{"formula": "AgCo", "sg": "R-3m", "xc": "DFT (LDA)", "magnetic moment [μB per atom]": 0.8}
{"formula": "CoNi", "sg": "P63/mmc", "xc": "rSCAN", "magnetic moment [μB per atom]": 1.2, "expt.": "CoNi (alloy, Fm-3m): saturation moment per atom = 1.235 μB (magnetic induction)"}
{"formula": "CoCuSeTe", "case": "two-dimensional structure", "xc": "rSCAN", "magnetic moment [μB per atom]": 0.7}
{"formula": "CrI2", "sg": "P21", "case": "+3% biaxial strain in the (010) plane", "xc": "PBE+D3(BJ)", "magnetic moment [μB per atom]": 0.0}